Computed values

TASK run on Nb5C2 (C2/c) finished: density of states N(E) averaged over approximately EF ± 0.4 eV = 0.542 states/eV per atom
HSE06 hybrid DFT run on Hf3Si, (100) thin film, about 11 Å thick, with Zr for the outermost Hf finished: electron work function = 3.6 eV
HSE06 hybrid DFT run on FeVTa6 (I4/mmm), neutral point defect Va_Fe, 32-atom cell, from the pure elements (remark: doubtful: it includes the strain energy of another functional's geometry) finished: E_form = 2.4 eV
SOGGA run on GaPdMg (P-62m), (10-10) surface, 21.3 Å film finished: computed electronic band gap = 0.0 eV
r2SCAN meta-GGA run on CdK2SbH (P2_1/m), (010) surface, 4.8 Å film finished: specific surface energy = 0.3 J m⁻²
r2SCAN meta-GGA run on GaFe (R-3m), point defect Si_Ga (site 1 of 3), 1 in 13 finished: lattice parameter along the a axis = 12.42 angstrom, lattice constant c = 7.666 angstrom, average distance from the impurity site to the 12 nearest atoms = 2.488 angstrom, change in average atomic volume = -1.193 %
HISS run on Na2PdH4 (I4/mmm), (101) surface, 12.3 Å film finished: valence band maximum below the vacuum level = 6.3 eV
HSE06 hybrid DFT run on 3R β-CuCNS (R3m), point defect Br_S, 1 in 8 finished: computed maximum bandgap in the neighbourhood of the Fermi energy = 2.086 eV, computed E_gap (HOMO-LUMO) = 0.000 eV; vs expt.: undoped CuCNS (beta, hexagonal (rhombohedral), R3m): band gap 3.6 eV (powder, UV-visible absorption)
SOGGA11 run on HfTiRh6 (P4/mmm), neutral Ti-on-Hf antisite, 32-atom cell, from the pure elements (remark: doubtful: it includes the strain energy of another functional's geometry) finished: E_form = 0.4 eV
DFT (PBEsol) run on PdCsO6I (P312) (remark: doubtful) finished: harmonic mean of the directional hole effective masses = 5.152 mₑ
HISS run on NaKTeBr6 (P312), (11-20) surface, 14.7 Å film finished: valence band maximum below the vacuum level = 7.1 eV
BEEF-vdW run on Mg5AgZn2 (Fmmm), Al substituting for Zn, 1 in 8 finished: density of states N(E) averaged over approximately EF ± 0.4 eV = 0.352 states/eV per atom
HSE06+D3(BJ) run on SnPdSe4 (P2/m), atomically thin sheet, 1 layer finished: computed smallest direct gap = 1.271 eV
vdW-DF-cx run on Al5Co4Ta (P4/mmm), (110) surface, 6.0 Å film finished: density of states N(E) averaged over approximately EF ± 0.2 eV = 0.901 states/eV per atom
HSE06 hybrid DFT run on K2CdP2O7 (C2/c), F substituting for O (site 3 of 4), 1 in 14 (remark: doubtful: it includes the strain energy of another functional's geometry) finished: ΔE_sub = 1.8 eV
DFT (PBEsol) run on ordered In0.5Al0.5P0.25Sb0.75 (Cm), (010) surface, 4.4 Å film finished: valence band maximum below the vacuum level = 5.1 eV
OFR2 run on Pd2SrP4 (I4/mmm) finished: density of states N(E) averaged over approximately EF ± 0.4 eV = 0.228 states/eV per atom
r²SCAN+D3(BJ)-ATM run on BaSb2B2O7 (R32), point defect Hg_B, 1 in 6 finished: ΔE_sub = 7.5 eV
r2SCAN meta-GGA run on ordered Cd0.5Zn0.5Se0.25Te0.75 (C2), point defect Sb_Te (site 1 of 2), 1 in 12 finished: lattice parameter along the a axis = 13.83 angstrom, b-axis lattice constant = 6.225 angstrom, lattice constant c = 6.220 angstrom, average distance from the impurity site to the 4 nearest atoms = 2.688 angstrom, change in average atomic volume = -0.167 %
DFT-LDA run on YKSiS4 (P2_1), point defect Ba_Y, 1 in 4 (remark: doubtful: it includes the strain energy of another functional's geometry) finished: ΔE_sub = 2.1 eV
HSE06 hybrid DFT run on LaVO4 (P4/nbm), (100) surface, 11.5 Å film finished: computed smallest direct gap = 4.475 eV
SevenNet-0 (machine-learned potential) run on Zr2TiGa2 (P4/mbm), (101) surface, 11.6 Å film finished: specific surface energy = 1.8 J m⁻²
HSEsol run on FeIrCo4 (Pmmm), (110) surface, 6.2 Å film (remark: not the ground state) finished: net magnetic moment μ = 1.9 μB per atom
HSE06 hybrid DFT run on ordered Ta0.5Nb0.5W2 (P-3m1), (11-20) surface, 6.8 Å film (remark: doubtful: it includes the strain energy of another functional's geometry) finished: specific surface energy = 3.5 J m⁻²